Simulation summary

La$_{3}$SbO$_{3}$ in C2/m, No. 12 by HSE06, on the structure from r²SCANh, of the electrons alone, at long wavelengths => refractive index in HSE06 2.717, birefringence in HSE06 0.553
In$_{2}$Ca$_{3}$O$_{6}$ in Pmc2$_{1}$, No. 26 by HSE06, on the structure from r²SCANh, of the electrons alone, at long wavelengths => refractive index in HSE06 1.922, birefringence in HSE06 0.050
CuCr2O4 in I41/amd by HSE06, on the structure from r²SCAN+U, of the electrons alone, at long wavelengths => refractive index in HSE06 2.316, birefringence in HSE06 0.064
BaSc$_{2}$Se$_{4}$O$_{12}$ in P$\bar{1}$, No. 2 by HSE06, on the structure from r²SCANh, of the electrons alone, at long wavelengths => refractive index in HSE06 1.772, birefringence in HSE06 0.121
ScSmO$_{3}$ in Pnma, No. 62 by HSE06, on the structure from r²SCAN, of the electrons alone, at long wavelengths => refractive index in HSE06 2.046, birefringence in HSE06 0.050 [lab value: ScSmO3 (Pnma): refractive index = 2.07 (film, ellipsometry at 400 nm)]
Ba3ZnNb2O9 in P-3m1 by HSE06, on the structure from r²SCAN, of the electrons alone, at long wavelengths => refractive index in HSE06 2.109, birefringence in HSE06 0.022
VMg$_{3}$O$_{4}$ in Pm$\bar{3}$m, No. 221 by HSE06, on the structure from r²SCAN+U, of the electrons alone, at long wavelengths => refractive index in HSE06 1.873, birefringence in HSE06 0.000
BaCo$_{2}$As$_{2}$O$_{8}$ in P$\bar{3}$, No. 147 by HSE06, on the structure from r²SCAN+U, of the electrons alone, at long wavelengths => refractive index in HSE06 1.662, birefringence in HSE06 0.005
Ti$_{6}$Na$_{2}$O$_{13}$ in C2/m, No. 12 by HSE06, on the structure from r²SCANh, of the electrons alone, at long wavelengths => refractive index in HSE06 2.076, birefringence in HSE06 0.231
Be$_{2}$Si$_{2}$AsP$_{3}$ in C2, No. 5 by HSE06, on the structure from r²SCANh, of the electrons alone, at long wavelengths => refractive index in HSE06 2.929, birefringence in HSE06 0.024
La$_{2}$Sr$_{2}$O$_{5}$ in Cmce, No. 64 by HSE06, on the structure from r²SCAN, of the electrons alone, at long wavelengths => refractive index in HSE06 2.000, birefringence in HSE06 0.059
Sr$_{6}$CaSnB$_{6}$O$_{18}$ in R$\bar{3}$, No. 148 by HSE06, on the structure from r²SCANh, of the electrons alone, at long wavelengths => refractive index in HSE06 1.706, birefringence in HSE06 0.008
MnTeO3 in Pnma by HSE06, on the structure from r²SCAN+U, of the electrons alone, at long wavelengths => refractive index in HSE06 2.117, birefringence in HSE06 0.137
V$_{2}$HfO$_{6}$ in Pbcn, No. 60 by HSE06, on the structure from r²SCAN+U, of the electrons alone, at long wavelengths => refractive index in HSE06 2.445, birefringence in HSE06 0.214
Y2MoO6 in C2/c by HSE06, on the structure from r²SCAN, of the electrons alone, at long wavelengths => refractive index in HSE06 2.028, birefringence in HSE06 0.071
Mo$_{3}$BaO$_{10}$ in P2$_{1}$/c, No. 14 by HSE06, on the structure from r²SCANh, of the electrons alone, at long wavelengths => refractive index in HSE06 2.021, birefringence in HSE06 0.215
MgSiAsP in I2$_{1}$2$_{1}$2$_{1}$, No. 24 by HSE06, on the structure from r²SCANh, of the electrons alone, at long wavelengths => refractive index in HSE06 2.819, birefringence in HSE06 0.057
AlCuGeSe$_{4}$ in I$\bar{4}$, No. 82 by HSE06, on the structure from r²SCANh, of the electrons alone, at long wavelengths => refractive index in HSE06 2.661, birefringence in HSE06 0.017
LiCdBO3 in P-1 by HSE06, on the structure from r²SCANh, of the electrons alone, at long wavelengths => refractive index in HSE06 1.727, birefringence in HSE06 0.088
CaLa2CoO6 in P21/c by HSE06, on the structure from r²SCAN+U, of the electrons alone, at long wavelengths => refractive index in HSE06 2.246, birefringence in HSE06 0.041
Hg2SnSiP4 in I-4 by HSE06, on the structure from r²SCANh, of the electrons alone, at long wavelengths => refractive index in HSE06 3.402, birefringence in HSE06 0.038
Pb$_{2}$Ca$_{3}$O$_{7}$ in Cmc2$_{1}$, No. 36 by HSE06, on the structure from r²SCANh, of the electrons alone, at long wavelengths => refractive index in HSE06 2.080, birefringence in HSE06 0.057
ReNaO$_{4}$ in I4$_{1}$/a, No. 88 by HSE06, on the structure from r²SCAN+rVV10, of the electrons alone, at long wavelengths => refractive index in HSE06 1.717, birefringence in HSE06 0.068
CaIn2O4 in Fd-3m by HSE06, on the structure from r²SCAN, of the electrons alone, at long wavelengths => refractive index in HSE06 1.876, birefringence in HSE06 0.000
wilhelmkleinite (ZnFe$_{2}$As$_{2}$O$_{10}$H$_{2}$) by HSE06, on the structure from r²SCAN+U, of the electrons alone, at long wavelengths => refractive index in HSE06 1.899, birefringence in HSE06 0.037 [lab value: ZnFe2As2O10H2 (phase not stated): refractive index = 1.94 (at 589 nm, only one index listed)]
orthorhombic Ba$_{2}$SiO$_{4}$ by HSE06, on the structure from r²SCAN0, of the electrons alone, at long wavelengths => refractive index in HSE06 1.800, birefringence in HSE06 0.027 [lab value: refractive index = 1.81 (at 589 nm, least principal value)]
periclase (MgO) by HSE06, on the structure from r²SCAN, of the electrons alone, at long wavelengths => refractive index in HSE06 1.724, birefringence in HSE06 0.000 [lab value: refractive index = 1.736 (visible spectrum)]
Sn$_{3}$Ni$_{3}$Li$_{4}$Sb$_{2}$O$_{16}$ in Cm, No. 8 by HSE06, on the structure from r²SCAN+U, of the electrons alone, at long wavelengths => refractive index in HSE06 1.926, birefringence in HSE06 0.024
BiErO$_{3}$ in R3c, No. 161 by HSE06, on the structure from r²SCANh, of the electrons alone, at long wavelengths => refractive index in HSE06 2.126, birefringence in HSE06 0.027
Ti8O13 in R-3 by HSE06, on the structure from r²SCANh, of the electrons alone, at long wavelengths => refractive index in HSE06 3.571, birefringence in HSE06 0.096
FeMg$_{2}$BiO$_{6}$ in R3, No. 146 by HSE06, on the structure from r²SCAN+U, of the electrons alone, at long wavelengths => refractive index in HSE06 2.077, birefringence in HSE06 0.200
Zr$_{6}$BaO$_{13}$ in P$\bar{1}$, No. 2 by HSE06, on the structure from r²SCANh, of the electrons alone, at long wavelengths => refractive index in HSE06 2.002, birefringence in HSE06 0.066